First-principles data

At the DFT (PBEsol) level, CaMg2P2 (space group P-3m1) shows a hole mass (harmonic mean over directions) of 0.328 m_e, a shear modulus (Hill average) of 43.52 GPa, a Young's modulus (Hill average) of 105.2 GPa, an elastic constant C11 of 122.3 GPa, an elastic constant C12 of 40.74 GPa and an elastic constant C13 of 30.50 GPa.

At the DFT (r2SCAN) level, Li₂NaSbBr₆ (space group R-3) (in the NaLi₂AsBr₆ lattice) shows a mean distance to the nearest neighbour of 2.698 Å and a mean distance from the Sb site to its 6 nearest neighbours of 2.799 Å.

According to PBEsol0, AuKTe (space group P6₃/mmc) (remark: doubtful) has a calculated smallest direct gap of 0.510 eV.

According to DFT (PBEsol), BaLaPt2Zn2 (space group P-3m1) has a lowest optical phonon at the zone centre (negative if imaginary) of 57.62 cm⁻¹.

According to DFT (PBEsol), NbTi₂Si₂ (space group P4/mbm) has a density of states within about 0.2 eV of the Fermi level of 0.463 states/eV per atom, a shear modulus (Hill average) of 113.8 GPa, a Young's modulus (Hill average) of 279.2 GPa, an elastic constant C11 of 353.7 GPa, an elastic constant C12 of 98.80 GPa and an elastic constant C13 of 104.4 GPa.

According to r²SCAN+rVV10, NbHfPb₂O₆ (space group R3m) has a formation energy of -2.48 eV/atom.

According to AM05, MgRh2Al (space group Fm-3m) has a volume of 13.8 Å³/atom.

At the AM05 level, PtPdSi4 (space group P4/mmm) shows a volume of 15.8 Å³/atom.

According to PET-MAD-S 1.6 (machine-learned potential), W₃Ti₅ (space group Cmmm) has a bulk modulus of 161 GPa.

According to DFT (PBEsol), HgCu₂SiS₄ (space group I-42m) has a lowest optical phonon at the zone centre (negative if imaginary) of 44.42 cm⁻¹, a mean lattice thermal conductivity at 300 K of 2.162 W/(m K), a lattice thermal conductivity across the c axis at 300 K of 2.482 W/(m K) and a mean lattice thermal conductivity at 300 K with a single isotope of each element of 2.173 W/(m K).

According to DFT (r2SCAN), In₂Ni₃W (space group P4/mmm) has a density of states within about 0.2 eV of the Fermi level of 0.664 states/eV per atom.

At the HISS level, TiMoPt6 (space group P4/mmm) shows a calculated band gap of 0.00 eV.

At the DFT (PBEsol) level, GaAg₂Y₃ (space group P4/mmm) shows an elastic constant C33 of 105.7 GPa, an elastic constant C44 of 41.28 GPa, a Poisson's ratio (Hill average) of 0.310, a longitudinal speed of sound in a polycrystal of 4.173 km/s, a transverse speed of sound in a polycrystal of 2.188 km/s and an elastic Debye temperature of 257.5 K.

Experiment gives unstrained SnFe3 (P63/mmc) a saturation moment per atom of 1.7 μB (single crystal, 2 K, SQUID magnetometry). At the HISS level, D019 SnFe₃ (space group P6₃/mmc) (applied [11-20]–[0001] shear of +1.8%) shows a magnetic moment of 2.22 μB/atom.

At the DFT (r2SCAN) level, Y4SeS5 (space group Cm) shows a volume of 26.4 Å³/atom.

According to AM05+SOC, BiAcNa₂Se₄ (space group P2/m) (remark: doubtful: it includes the strain energy of another functional's geometry) has a formation energy of -1.16 eV/atom.

According to DFT (r2SCAN), Ag₂SrP (space group I-4m2) has a volume of 23.9 Å³/atom.

According to DFT (PBEsol), RhNaCs₂Cl₆ (space group Fm-3m) has an elastic constant C44 of 11.66 GPa, a Poisson's ratio (Hill average) of 0.268, a longitudinal speed of sound in a polycrystal of 3.284 km/s, a transverse speed of sound in a polycrystal of 1.849 km/s and an elastic Debye temperature of 205.4 K.

At the DFT (r2SCAN) level, Zn₂Mg₂La (space group I4/mmm) shows a resistivity times mean free path, ρλ (along c) of 14.93 10⁻¹⁶ Ω m².

When InN (P63mc) is measured, the volume is 15.39 Å³/atom (diffraction). According to PET-MAD-S 1.6 (machine-learned potential), rock-salt InN (space group Fm-3m) has a volume of 12.6 Å³/atom.

According to DFT (r2SCAN), RuRh2Pt (space group I-4m2) (+0.5% uniaxial strain along [001]) has a lattice constant a of 3.810 Å, a lattice constant c of 7.741 Å, a density of 14.84 g/cm³, a mean distance to the nearest neighbour of 2.694 Å, a shortest distance from Rh to its first shell of neighbours of 2.694 Å and a longest distance from Rh to its first shell of neighbours of 2.716 Å.

According to WC, Bi₂TiSc₃P₂ (space group P3m1) (remark: doubtful: it includes the strain energy of another functional's geometry) has a formation energy of -1.05 eV/atom.

At the MACE-MPA-0 (machine-learned potential) level, ZrAlCN (space group R3m) shows a formation energy of -0.77 eV/atom.

At the DFT (r2SCAN) level, K₃Cs₃Br₂ClI₃ (space group Cm) shows a formation energy of -1.98 eV/atom.